half-Heusler BiPdSc / r²SCAN+rVV10 / shear modulus 43 GPa / Young's modulus 112 GPa
BaMgPd (Pnma) / GGA-PBE / shear modulus 15 GPa / Young's modulus 38 GPa
OsMoSi (Pnma), spin-restricted / r²SCAN / shear modulus 99 GPa / Young's modulus 266 GPa
BeCu4Sc (R3m) / r²SCAN / shear modulus 66 GPa / Young's modulus 171 GPa
FeB-type ThSi / r²SCAN / shear modulus 37 GPa / Young's modulus 98 GPa
In2Rh5Sc3 (R-3m) / r²SCAN / shear modulus 76 GPa / Young's modulus 196 GPa
LiNiSi2 (Cmcm) / r²SCAN / shear modulus 66 GPa / Young's modulus 166 GPa
MgNi3N (Pm-3m) / r²SCAN / shear modulus 70 GPa / Young's modulus 187 GPa
Ti2CN (P4/mmm) / r²SCAN / shear modulus 214 GPa / Young's modulus 513 GPa; vs experiment: Ti2CN (alloy, Fm-3m): Young's modulus = 430 GPa (sound velocity)
LuLi2NaP2 (P-3m1) / r²SCAN / shear modulus 45 GPa / Young's modulus 101 GPa
Ni2CdB (C2/m) / r²SCAN / shear modulus 58 GPa / Young's modulus 156 GPa
LaIr2As2 (P4/nmm) / r²SCAN / shear modulus 66 GPa / Young's modulus 175 GPa